SrNi2Ge in P63/mmc, (0001) surface, no spin; DFT (r2SCAN); work function: 2.4 eV
Ba7Sr2Si12O15(CN2)6N8 in P1; PBE0; volume: 15 Å³ per atom
tetragonal hafnium titanium nitride Hf2TiN3 in I4/mmm, #139; DFT (r2SCAN); volume: 11 Å³ per atom
cubic aluminum zirconium selenide AlZr4Se8 in F-43m, #216; r2SCAN, with independent particles; film's extinction coefficient k at 193 nm: 2.09; film's refractive index n at 193 nm: 1.94; thickness for an optical density of 3 at 193 nm: 51 nm
B2 TiOs in Pm-3m, #221, spin-orbit: if heavy; the Boltzmann equation for a metal (r2SCAN, scaled by Ziman's formula, with PBEsol's spin-orbit correction); phonon-limited resistivity at 77 K by Ziman's formula in r2SCAN, with any correction for spin-orbit coupling: 0.48 μΩ cm
orthorhombic hafnium vanadium oxide HfV3O9 in Cmc2_1, #36; r2SCAN+U (remark: the magnetic order is undecided); net moment: 0.0 μB per atom
monoclinic silver cadmium indium sulfide AgCd2InS4 in Cm, #8; hybrid DFT (HSE06); complexity factor of the electrons in HSE06: 0.9; electron mass in HSE06, in the lightest direction: 0.17 mₑ; electron mass in HSE06, in the heaviest direction: 0.19 mₑ; least vertical distance from the electrons' band to the next, near its edge, in HSE06: 1.31 eV; assured complexity factor of the electrons in HSE06: 0.9; assured density-of-states mass of the electrons in HSE06: 0.17 mₑ
Y9HgTaWMo4O32 in P2; DFT (PBEsol); density: 6.30 g/cm³; energy above competing phases: 31 meV/atom
tetragonal lithium iron arsenide in I-4m2, #119; DFT (r2SCAN); shear modulus: 38 GPa; Young's modulus: 94 GPa
Zr8Re in R-3, (10-10) surface; DFT (r2SCAN); surface energy: 1.7 J/m²
Sn2GeRuS4 in Cc; DFT (r2SCAN); energy of formation: -0.4 eV per atom
rhombohedral calcium cobalt titanium oxide CaCoTi2O6 in R3, #146; r2SCAN+U; energy of formation: -3.0 eV per atom
NaBiTi2O2F8 in C2; r2SCANh; electronic permittivity: 3.00; lowest optical vibration at Γ: -129 cm⁻¹; highest vibration at Γ, with the longitudinal shift: 918 cm⁻¹
orthorhombic magnesium cobalt boride MgCoB4 in Cmmm, #65, spin-orbit: if heavy; DFT (r2SCAN); phonon-limited resistivity at 300 K along the best direction in r2SCAN, with any correction for spin-orbit coupling: 13.58 μΩ cm; ratio of the highest to the lowest resistivity by direction in r2SCAN, with any correction for spin-orbit coupling: 2.21; phonon-limited resistivity at 77 K by Ziman's formula in r2SCAN, with any correction for spin-orbit coupling: 0.59 μΩ cm; rise of the phonon-limited resistivity with temperature at 300 K in r2SCAN, with any correction for spin-orbit coupling: 0.554 % per K; Drude lifetime of the electrons at 300 K in r2SCAN, with any correction for spin-orbit coupling: 33.7 fs; plasma energy in r2SCAN, with any correction for spin-orbit coupling: 2.64 eV
ScCuAu in Cmcm; DFT (r2SCAN); resistivity at 300 K: 15 μΩ cm
orthorhombic diyttrium dioxide sulfide in Immm, #71, wavelength: 266, thickness: 1000, diameter: 30, bias: 2, gap: HSE06, bands: semilocal; AMSET (on r2SCAN's bands); mobility of electrons in the photodiode: 28.3 cm²/(V s); mobility of holes in the photodiode: 5.2 cm²/(V s)
Ti2InO in P63/mmc; isotropic Eliashberg theory in PBEsol; superconducting temperature by isotropic Eliashberg theory: 15.4 K
orthorhombic magnesium cadmium antimonide Mg3CdSb8 in C222, #21; r2SCAN+rVV10; energy of formation: -0.2 eV per atom
rhombohedral HoCu3CrTi3O12 in R-3, #148, temperature: 300; hybrid DFT (HSE06); share of the heat-carrying phonons' scattering that is by four-phonon collisions at 300 K by the Boltzmann equation in HSE06: 16.0 %; free path beyond which half of the heat is carried at 300 K by the Boltzmann equation in HSE06: 3.4 nm
tetragonal LiGa2AsTe2 in I-4m2, #119; r2SCAN+rVV10; volume: 27 Å³ per atom
cubic perovskite strontium metagermanate; DFT (r2SCAN); volume: 11 Å³ per atom [experimental value: SrGeO3 (C2/c): volume 15.91 Å³/atom (293 K, diffraction)]
GeSb2 in P-3m1; r2SCAN+rVV10; spin polarisation of the current, negative for the minority spin: 0.00 %; root-mean-square Fermi velocity: 9.92 10⁵ m/s; lowest plasma frequency of any direction: 5.77 eV; resistivity times mean free path: 12.7 10⁻¹⁶ Ω m²; resistivity times mean free path, along the best axis: 12.1 10⁻¹⁶ Ω m²; resistivity times mean free path, along the worst axis: 14.4 10⁻¹⁶ Ω m²
monoclinic strontium copper tin telluride SrCu2Sn2Te4 (101) in Cm, #8; r2SCAN+rVV10; surface energy: 0.4 J/m²
orthorhombic ScSbO3 in Pna2_1, #33; DFT (r2SCAN); energy of formation: -2.5 eV per atom